Within GGA-PBEsol, alpha-quartz silica (P3_121) (at a pressure of 4 GPa) is found to have a lattice parameter along the a axis of 4.779 Å, a lattice parameter c of 5.318 Å, a crystallographic density D_x of 2.845 g/cm^3, a mean nearest-neighbour distance of 1.617 Å, a minimum first-shell distance around Si of 1.617 Å and a longest Si bond length in the first coordination shell of 1.624 Å. When SiO2 (quartz, P3221) at ambient pressure is measured, a = 4.91, c = 5.41 Å (powder, natural mineral in iron ore, XRD Rietveld refinement). When SiO2 (β-quartz (low-temperature form, trigonal), P3121) at ambient pressure is measured, the density is 2.65 g/cm³ (293 K). Ru3NbTi2 (P4/mmm) was studied in PET-OMAD-S (machine-learned potential), where its cell volume per atom equals 14.5 Å³/atom. Within HSE06@PBE, rock-salt SrSe (Fm-3m) is found to have a computed minimum direct energy gap of 3.724 eV. In the lab, it shows a smallest direct gap of 4.47 eV (single crystal, optical spectra). Within GGA-PBE, rock-salt TiC (Fm-3m) (+2.25% shear strain between [110] and [001]) is found to have a N(E) within ~0.2 eV of E_F of 0.153 states/eV per atom, a Fermi velocity averaged over the Fermi surface of 5.391 10⁵ m/s, an intraband plasma frequency ω_p (isotropic average) of 3.590 eV, a direction-averaged resistivity scaling figure of merit (ρ_0λ) of 23.46 10⁻¹⁶ Ω m², a strain energy per atom of 2.573 meV/atom and a τ of 3.668 GPa. Within PET-MAD-S 1.6 (machine-learned potential), SnAg2Au (P-3m1) (remark: without LO-TO splitting) is found to have a highest optical phonon frequency at Γ of 158 cm-1. 2H-aluminum nitride was studied in GGA-PBEsol, where its average electron effective mass equals 0.30 mₑ. Within GGA-PBE, AlRuTa2 (I4/mmm) is found to have a N(E) within ~0.2 eV of E_F of 0.953 states/eV per atom and a Fermi velocity averaged over the Fermi surface of 4.079 10⁵ m/s. AlCl3 (R-3c) was studied in PET-OMAD-S (machine-learned potential), where its cell volume per atom equals 20.0 Å³/atom. As measured, AlCl3 (C2/m) has a volume of 22.09 Å³/atom (diffraction).